NaBaAgHfS4 (P-42c) was studied in hybrid DFT (HSE06), where its density equals 4.595 g/cm^3, its mean NN distance equals 2.571 angstrom, its a-axis lattice constant equals 7.069 angstrom and its unit-cell parameter c equals 8.316 angstrom.
Within HSEsol, La2LuScO6 (P-6m2) is found to have a calculated bandgap energy of 2.97 eV.
Within HSE06+D3(BJ), V4S5Se2Te (P3m1) is found to have a calculated bandgap energy of 0.00 eV.
Within GW (G₀W₀@r2SCAN), Ca3SiO (Imma) (+2% uniaxial strain along [100], other dimensions held) is found to have a calculated min. direct gap of 0.920 eV. Experimentally, unstrained Ca3SiO (Imma) has a band gap of 0.87 eV (powder, diffuse reflectance).
Within hybrid DFT (HSE06), ScTaN2O (P4mm) is found to have an average electron effective mass of 0.33 m₀.
Within SCAN, CrB3 (R-3m) is found to have a mean density of states in a window of roughly ±0.2 eV centred on EF of 0.168 states/eV per atom.
CdI2-type vanadium(IV) telluride (ferromagnetic (10-10) planes stacked antiferromagnetically) was studied in rev-vdW-DF2, where its density equals 6.849 g/cm^3 and its mean NN distance equals 2.693 angstrom.
Within vdW-DF2, BAl3As2P2 (Pm) is found to have an average electron effective mass of 0.39 m₀.
MgBi2O6 (P42/mnm) (+3% uniaxial strain along [110]) was studied in DFT (PBEsol), where its V/N equals 13.1 A^3/atom.
Within DFT (r2SCAN), Ti6RuTeSe (P-62m) is found to have a mean density of states in a window of roughly ±0.4 eV centred on EF of 0.815 states/eV per atom and a ΔE relative to the P-6 configuration of 0.894 meV/atom.
Within PET-OMat-S (machine-learned potential), Nb5Fe (P4/mmm) is found to have a Hill-averaged shear modulus GH of 27.75 GPa, a Young's modulus (Voigt–Reuss–Hill average) of 79.26 GPa, an elastic constant C11 of 247.6 GPa, an elastic constant C12 of 156.9 GPa, an elastic constant C13 of 143.7 GPa and an elastic constant C33 of 266.9 GPa.
Cr6Al2GaB6 (C2/m) (under biaxial strain of +3% in the (100) plane, other dimensions fixed) was studied in DFT (r2SCAN), where its mean NN distance equals 2.037 angstrom, its smallest first-neighbour distance of aluminum equals 2.325 angstrom and its distance from aluminum to the furthest atom in its first coordination sphere equals 2.325 angstrom.